Fe1 Hf1 Si1 in P4/nmm / PBEsol / electronic DOS in a window of about ±0.2 eV centered on the Fermi energy: 0.633 states/eV per atom / modulus of rigidity (Hill average): 89.62 GPa / Hill-averaged Young's modulus: 229.0 GPa / C11: 264.8 GPa / C12: 97.70 GPa / C13: 137.9 GPa
Ag7Cu in P4/mmm / MACE-MPA-0 (machine-learned potential) / modulus of rigidity (Hill average): 27.36 GPa / Hill-averaged Young's modulus: 74.20 GPa / C11: 129.4 GPa / C12: 49.87 GPa / C13: 78.05 GPa / C33: 101.5 GPa
F3 Sb1 in Ama2 / DD-RSH-CAM / calculated energy band gap: 7.25 eV; vs experiment: optical gap 4.3 eV (UV-vis-NIR absorption edge)
Ta12Os3Ru in I4/mmm / MACE-MPA-0 (machine-learned potential) / E_form: -0.28 eV/atom